Q: What does r2SCAN+U give for CoO2 in I-42d?
A: The heat of formation is -0.64 eV/atom.

Task: estimate the vdW-DF3-opt2 result for AgHg2AuO4 in P-1.
Answer: heat of formation -0.31 eV/atom

Task: estimate the r2SCAN+rVV10 result for CuF4 in Fdd2.
Answer: maximum atomic magnetic moment μ_max 0.55 μB, μ_0M_s 0.00 T and E(lowest non-FM order) − E(FM) -4 meV per magnetic atom

Q: What does r2SCAN meta-GGA give for SrPbCu4O4 in C2 (no spin)?
A: The bulk elastic modulus is 59 GPa.

Q: What does r2SCAN meta-GGA give for Ba3UO6 in Fm-3m?
A: The density is 6.45 g cm⁻³, the signed distance to the hull of all other phases (positive above) is 147 meV/atom and the cohesive energy (E_coh) is 6.01 eV/atom.

Q: What does r2SCAN+D4 give for PtCOCl2 in P-4?
A: The mean atomic volume is 22.4 Å^3/atom.
In experiments on PtCOCl2 (P42/m), the volume is 22.04 Å³/atom (diffraction).

Q: What does r2SCAN0 give for SiO2 (silicon dioxide) in I212121?
A: The mean atomic volume is 13.2 Å^3/atom.
Experiment gives SiO2 (P3121) a volume of 12.56 Å³/atom (diffraction).

Task: estimate the r2SCAN+rVV10 result for Mn3ScO5H in C2/m.
Answer: density 4.17 g cm⁻³, signed distance to the hull of all other phases (positive above) 31 meV/atom and cohesive energy (E_coh) 5.39 eV/atom

Q: What does r2SCAN meta-GGA give for GdAgAl3 in I4mm?
A: The magnetic moment per atom is 0.00 μ_B/atom.

Task: estimate the r2SCAN+rVV10 result for Li2InGaTe4 in I-4.
Answer: magnetic moment per atom 0.00 μ_B/atom

Task: estimate the r2SCAN meta-GGA result for PtGeAs in P213.
Answer: heat of formation -0.38 eV/atom

Q: What does r2SCAN+rVV10 give for Ge5As2Te2 in P-3m1?
A: The magnetic moment per atom is 0.00 μ_B/atom.

Task: estimate the r2SCAN+rVV10 result for ordered Hg0.8Cd0.2O in C2.
Answer: density 10.70 g cm⁻³ and cohesive energy (E_coh) 2.47 eV/atom

Q: What does DD-r2SCANH with spin-orbit coupling give for SrBi2O6 in P63/mcm?
A: The calculated energy gap is 3.61 eV.
Experiment gives SrBi2O6 (P-31m) an optical gap of 2.0 eV (diffuse reflectance).

Q: What does r2SCAN meta-GGA give for Sc2Hf5O13 in P1?
A: The heat of formation is -3.78 eV/atom.

Q: What does DFT (PBE) give for BiF3 (bismuth fluoride) in R-3?
A: The mean atomic volume is 45.1 Å^3/atom.
Experiment gives BiF3 (Fm-3m) a volume of 12.09 Å³/atom (295 K, diffraction).

Q: What does r2SCAN meta-GGA give for Co2P in P4/nmm?
A: The density is 7.61 g cm⁻³, the cohesive energy (E_coh) is 4.64 eV/atom and the D(EF) is 0.351 per eV per atom.
Measurements on Co2P (Pnma) find a density of 7.55 g/cm³ (X-ray).

Task: estimate the r2SCAN+U result for Ca2FeO3Cl in P4/nmm.
Answer: mean atomic volume 14.4 Å^3/atom
Experiment gives it a volume of 14.44 Å³/atom (diffraction).

Task: estimate the r2SCAN+rVV10 result for CsTaS3 in Cmc21.
Answer: density 4.89 g cm⁻³, signed distance to the hull of all other phases (positive above) -42 meV/atom and cohesive energy (E_coh) 5.04 eV/atom

Q: What does r2SCAN meta-GGA give for CsV(SO4)2 in P-3?
A: The mean atomic volume is 15.3 Å^3/atom.

Task: estimate the r2SCAN+rVV10 result for Hf2TaAs2Te2 in R-3m.
Answer: calculated energy gap 0.00 eV

Task: estimate the r2SCAN meta-GGA result for NiMnS2 in R-3m.
Answer: density 4.55 g cm⁻³ and cohesive energy (E_coh) 4.09 eV/atom

Q: What does GW (G0W0 from r2SCAN) give for BaSrYNbO6 in F-43m?
A: The calculated energy gap is 4.97 eV.

Task: estimate the r2SCAN meta-GGA result for YbPtF6 in R-3.
Answer: magnetic moment per atom 0.00 μ_B/atom

Q: What does r2SCAN meta-GGA give for LiFeCoGe in F-43m?
A: The maximum atomic magnetic moment μ_max is 2.99 μB, the μ_0M_s is 1.00 T, the spin polarization ratio at the Fermi energy (absolute value) is 100 % and the E(lowest non-FM order) − E(FM) is 130.3 meV per magnetic atom.

Q: What does r2SCAN meta-GGA give for Gd2LuCoS6 in P21/c?
A: The heat of formation is -1.79 eV/atom.

Q: What does RPBE give for CsGeI3 in R3m (compare: elements)?
A: The volume V from the Hammer–Hansen–Nørskov functional (RPBE) is 60.72 Å^3/atom and the RPBE formation energy is -0.858 eV/atom.
As measured, it has a volume of 42.79 Å³/atom (293 K, diffraction).

Q: What does r2SCAN meta-GGA give for AlCmO3 in R-3c?
A: The mean atomic volume is 10.6 Å^3/atom.

Q: What does r2SCAN meta-GGA give for BiAuF6 in C2/c?
A: The mean atomic volume is 15.1 Å^3/atom.

Q: What does r2SCAN+U give for BaMgO2 in P4/mmm?
A: The magnetic moment per atom is 0.00 μ_B/atom.

Q: What does r2SCAN meta-GGA give for YCo4Cu in P-3m1?
A: The maximum atomic magnetic moment μ_max is 1.83 μB, the μ_0M_s is 0.86 T, the spin polarization ratio at the Fermi energy (absolute value) is 66 % and the E(lowest non-FM order) − E(FM) is 5 meV per magnetic atom.

Task: estimate the r2SCAN meta-GGA result for LiScTl in P63/mmc.
Answer: shear modulus μ 44 GPa and Young's modulus 104 GPa